Computed values

We ran r²SCAN+SOC on HfPt₂Se₅Te (Cm) (remark: doubtful: it includes the strain energy of another functional's geometry) and found that its formation energy per atom is -0.73 eV atom⁻¹.
When La₂Zr₂O₅Te₂ (I4/mmm) (at 3 GPa) is calculated with HSE06, the calculated band gap is 1.59 eV.
When Y₄AuZn (P4/mmm) is calculated with SCAN+rVV10, the volume per atom is 26.4 Å³/atom.
We ran RPA@r²SCAN on LiSr₂CuO₄ (P4/mmm) and found that its formation energy per atom is -2.16 eV atom⁻¹.
When HgCu₄ (I4/m) (+2% uniaxial strain along [110], other dimensions held) is calculated with r2SCAN (remark: without LO-TO splitting), the top zone-centre optical mode is 188 cm-1.
We ran HISS on Ga₅PAs₃Sb (R3m) (+1.5% uniaxial strain along [11-20]) and found that its volume per atom is 23.2 Å³/atom.
We ran PBEsol on AlB₃N₄ (P4̄3m) (+1.5% uniaxial strain along [111]) and found that its strain energy Es is 3.099 meV/atom and its uniaxial stress (tension positive) is 9.698 GPa.
When K₂PtF₆ (Fm3̄m) is calculated with rSCAN (remark: doubtful: it includes the strain energy of another functional's geometry), the formation energy per atom is -2.35 eV atom⁻¹. Measurements on K2PtF6 (P-3m1) find a formation enthalpy of -2055 kJ/mol (at 298 K, by solution calorimetry).
We ran PET-OMAD-S (machine-learned potential) on NaZnAs (P6₃/mmc) and found that its volume per atom is 21.8 Å³/atom.
When HfMoSe₂Te₂ (P6̄m2) is calculated with rev-vdW-DF2, the volume per atom is 24.5 Å³/atom.
When Ti₂WAl₃ (Cmmm) is calculated with r2SCAN, the electron-phonon resistivity at 300 K is 22.8 μΩ·cm.
When Ba₂TlSbO₆ (I4/m) is calculated with PBEsol, the hole effective mass (harmonic mean over directions) is 1.405 m₀.